DFT results

Mo3Ru6Ni (P3m1)
functional: PET-OMat-S (machine-learned potential)
mean atomic volume: 14.2 Å^3/atom

rhombohedral Mo1 O6 V3 (R3)
functional: DFT-r2SCAN
remark: doubtful
mean atomic volume: 10.3 Å^3/atom

tetragonal Al4 Au1 Cu1 (I422), +2% uniaxial strain along [001]
functional: MACE-MPA-0 (machine-learned potential)
mean atomic volume: 16.5 Å^3/atom

monoclinic ordered Si0.5Ge0.375Sn0.125 (Cm), +1.6% uniaxial strain along [010]
functional: GFN1-xTB (tight binding)
mean atomic volume: 24.0 Å^3/atom

orthorhombic Al2 In1 N3 (Cmc2_1)
functional: DFT-PBEsol
mean atomic volume: 11.9 Å^3/atom

Ti3AlN (Pm-3m)
functional: WC
mean atomic volume: 13.7 Å^3/atom

orthorhombic S1 Se1 Sn3 Te1 (Imm2)
functional: DFT-PBE
mean atomic volume: 28.8 Å^3/atom

3C-SiC
functional: DFT-PBEsol
mean atomic volume: 10.3 Å^3/atom
measured: volume 10.35 Å³/atom (diffraction)